Simulation summary

GFN1-xTB (tight binding) run on rocksalt indium nitride, under uniaxial strain of +1.6% in the [001] direction finished: V/N = 14.5 A^3/atom [expt.: unstrained InN (P63mc): volume 15.39 Å³/atom (diffraction)]
GGA-PBE run on orthorhombic ZrNb2O6 (Immm) finished: mean density of states in a window of roughly ±0.2 eV centred on EF = 1.006 states/eV per atom
MACE-MPA-0 (machine-learned potential) run on TlSbHf2O6 (Amm2) finished: formation energy = -2.63 eV per atom
GGA-PBE run on orthorhombic IrMn3Ba2 (Ama2) finished: V/N = 24.1 A^3/atom
PET-OMat-S (machine-learned potential) run on orthorhombic VTaO5 (Pmn2_1), (100) biaxial strain, ε = -1.5% finished: energy relative to the unstrained structure = 4.846 meV/atom, mean biaxial stress (tension positive) = -4.042 GPa
GGA-PBE run on monoclinic ordered In0.5Ga0.25Al0.25N (Cm), under uniaxial strain of +1.5% in the [100] direction finished: a = 12.55 Å, length of lattice vector b = 3.351 Å, lattice constant c = 5.870 Å, volumetric mass density = 5.845 g/cm3, ⟨dNN⟩ = 1.994 Å, minimum first-shell distance around N = 1.935 Å
r²SCAN run on Ga3Al3As5Sb (Cm), +1% biaxial strain in the (001) plane finished: a = 21.35 Å, length of lattice vector b = 4.113 Å, lattice constant c = 7.026 Å, volumetric mass density = 4.497 g/cm3, ⟨dNN⟩ = 2.477 Å, minimum first-shell distance around Sb = 2.596 Å
GGA-PBE run on tetragonal Li3PS2Se2 (P-42m), Cmm2-type order, 57% pairs of dissimilar atoms finished: me* = 1.26 mₑ
GGA-PBEsol run on trigonal Zn3S2Se (P3m1), under 3 GPa (remark: without LO-TO splitting) finished: highest Γ-point phonon frequency = 348 cm^-1
MACE-MPA-0 (machine-learned potential) run on monoclinic Sn2MoS6 (C2/m) (remark: doubtful: it includes the strain energy of another functional's geometry) finished: formation energy = -0.38 eV per atom
GGA-PBE run on orthorhombic AlZnCuAs2 (Pmmm) finished: volumetric mass density = 5.032 g/cm3, ⟨dNN⟩ = 2.562 Å, a = 3.713 Å, length of lattice vector b = 3.839 Å, lattice constant c = 7.079 Å, ⟨d⟩ from the Zn site to its 8 NNs = 2.631 Å
GGA-PBEsol run on cubic Al4GaHgSe8 (F-43m) finished: V/N = 22.5 A^3/atom
r²SCAN run on orthorhombic ordered Sc0.5In0.25Al0.25N (Pmmm) finished: calculated band gap Eg = 1.30 eV
r²SCAN run on HfTa2MoC4 (R3m), -3% uniaxial strain along [1-100] finished: a = 3.101 Å, lattice constant c = 31.27 Å, volumetric mass density = 12.86 g/cm3, ⟨dNN⟩ = 2.197 Å, minimum first-shell distance around Hf = 2.242 Å, maximum first-shell bond length around hafnium = 2.285 Å
GGA-PBEsol run on monoclinic ordered GeS0.5Te0.5 (Cm), (100) biaxial strain, ε = -2% finished: maximum first-shell bond length around germanium = 3.103 Å, ε⊥ (normal to the (100) plane) = 2.218 %
GGA-PBEsol run on rhombohedral ordered ScGa0.5Al0.5O3 (R3), (0001) biaxial strain, ε = -1.5% (remark: doubtful) finished: orientationally averaged effective hole mass (harmonic average) = 1.711 mₑ
PET-OMAD-S (machine-learned potential) run on hexagonal ordered Si0.5Sn0.5 (P6_3mc) finished: E − E(Cm) = -113.0 meV/atom
MACE-MPA-0 (machine-learned potential) run on Lu4HfO4Se4 (C2/m) finished: lowest optical phonon frequency at Γ (imaginary shown as negative) = 57.96 cm^-1
GGA-PBEsol run on trigonal ordered ZnS0.5Se0.5 (P3m1) finished: a = 3.883 Å, lattice constant c = 19.07 Å, volumetric mass density = 4.835 g/cm3, ⟨dNN⟩ = 2.362 Å
rVV10 run on silver finished: bulk modulus B0 = 93 GPa [expt.: bulk modulus 100.7 GPa (fcc)]
LAK run on TaNbP2 (P3m1) (remark: doubtful: it includes the strain energy of another functional's geometry) finished: formation energy = -0.55 eV per atom
rVV10 run on monoclinic PtWS4 (P2/m), under 1.5 GPa finished: mean density of states in a window of roughly ±0.2 eV centred on EF = 0.485 states/eV per atom
GGA-PBEsol run on ScAgS2 (R3m), +3% shear strain between [0001] and [11-20] finished: ⟨dNN⟩ = 2.480 Å, minimum first-shell distance around Sc = 2.525 Å, maximum first-shell bond length around scandium = 2.620 Å
bond-order (force field) run on zinc telluride, under uniaxial strain of -0.8% in the [001] direction finished: V/N = 27.3 A^3/atom [expt.: unstrained ZnTe (F-43m): volume 28.22 Å³/atom (diffraction)]